Formula; Space group; Case; Theory; Remark; Calculated VBM–CBM gap [eV]; measured
ScPb2NbO6; Amm2; +2% biaxial strain in the (001) plane, other dimensions held; LAK; -; 3.28; unstrained ScPb2NbO6 (alloy, Pm-3m): band gap 3.2 eV (optical absorption edge)
SiSn; C2/c; +0.5% biaxial strain in the (001) plane; PBE; -; 0.16; -
Sn2Ge2SSe3; Pm; -2% biaxial strain in the (001) plane; r²SCAN+rVV10; -; 0.37; -
PbFCl; F-43m; -; HSE06; -; 4.99; PbFCl (P4/nmm): optical gap 4.59 eV (single crystal, transmission edge)
SrAl2PbO6; R32; -; r2SCAN; doubtful: the gap is so narrow that the bands may be crossed or inverted; 0.11; -
Co3Ni2Si10; C2/m; +3% uniaxial strain along [010]; SCAN; -; 0.00; -
GeSi5; Imm2; -; HSE06@PBE; -; 1.10; -
HfPtSe4; C2/m; -1.5% biaxial strain in the (100) plane; rev-vdW-DF2; -; 0.00; -
TaNbO4; Pmn2_1; -; LDA; -; 0.00; -
vacancy-ordered double perovskite Cs2PbCl6; Fm-3m; -; PBE0@PBE; -; 3.28; -
Ga2Cd3SnO8; Cm; on the lattice of Sc2Cd3SnO8; r2SCAN; -; 0.35; -
WMoO6; P4/n; -; PBE; -; 0.53; -
Zr2GaBi; Amm2; -; LDA; -; 0.00; -
NaNbS3; R3c; -; HSE06; -; 1.39; -
ScZnInO4; R3m; -2.4% uniaxial strain along [11-20], other dimensions held; PBE0; -; 4.26; -
MnFe2Ni9; P4/mmm; +1% biaxial strain in the (001) plane, other dimensions held; WC; -; 0.00; -